Computed values

trigonal Ga2AlP2As (P3m1, trigonal); r2SCAN; c13 38.73 GPa; c33 173.2 GPa; c44 46.17 GPa; Poisson's ratio ν_H in the Hill approximation 0.240; estimated Vickers hardness (empirical correlation) 7.920 GPa; aggregate compressional wave velocity V_P 6.218 km/s
hexagonal ordered Ba0.75Ca0.25 (P6_3/mmc, hexagonal); PBE; enthalpy of formation 0.0 eV atom⁻¹
trigonal CrNiTe2 (P-3m1, trigonal); AM05; density of states N(E) averaged over approximately E_F ± 0.2 eV 0.665 states/eV per atom; average Fermi velocity 3.876 10⁵ m/s; spin polarization around the Fermi energy 34.91 %; maximum site-projected spin moment 2.738 μB
cubic rubidium auride (Pm-3m, cubic), on the lattice of CsAu; PBE; calculated E_g (direct) 2.013 eV
bct indium; PBE+D3(BJ); density of states N(E) averaged over approximately E_F ± 0.2 eV 0.436 states/eV per atom; average Fermi velocity 15.17 10⁵ m/s
cubic perovskite barium zirconate; GW (G0W0@PBE); calculated band-gap energy 4.6 eV [experimental value: band gap 5.0 eV (perovskite, powder, optical spectroscopy)]
orthorhombic GeSi2O6 (C222, orthorhombic); LAK (remark: doubtful); directional harmonic mean hole mass ⟨1/m_h*⟩⁻¹ 2.857 m0
monoclinic TiSiN2O (Cc, monoclinic), -1% uniaxial strain along [001]; PBEsol (remark: without LO-TO splitting); highest-frequency Γ mode without LO–TO splitting 948 cm^-1
ThCr2Si2-type BaRu2As2 (I4/mmm); r2SCAN; volume 22 A^3/atom
CrWN2 (P-6m2), -1.5% biaxial strain in the (0001) plane; r2SCAN+rVV10; magnetic moment 0.4 μB per atom
orthorhombic ordered Sn0.125Si0.875 (Amm2, orthorhombic), on the lattice of GeSi7; PBEsol (remark: doubtful); density of states N(E) averaged over approximately E_F ± 0.2 eV 0.036 states/eV per atom
orthorhombic WCr2B3 (Amm2, orthorhombic), +2% biaxial strain in the (001) plane, other dimensions held; PBEsol; calculated band-gap energy 0.0 eV
double perovskite Ba2ZnOsO6, at 3 GPa; PBE; magnetic moment 0.2 μB per atom
trigonal B3PAsSb (P3m1, trigonal); PET-OMAD-S (machine-learned potential); c44 85.77 GPa; Poisson's ratio ν_H in the Hill approximation 0.202; estimated Vickers hardness (empirical correlation) 14.58 GPa; aggregate compressional wave velocity V_P 7.157 km/s; v_t (polycrystal) 4.373 km/s; θ_D from the mean sound velocity 592.9 K
orthorhombic IrSnO4 (Cmmm, orthorhombic), +3% biaxial strain in the (100) plane; PBE; density of states N(E) averaged over approximately E_F ± 0.2 eV 0.482 states/eV per atom; spin polarization around the Fermi energy -13.20 %; maximum site-projected spin moment 0.337 μB; average in-plane stress (tensile positive) 13.17 GPa
In6PAs3Sb2 (P3m1), -1.2% biaxial strain in the (0001) plane; SevenNet-0 (machine-learned potential); volume 25 A^3/atom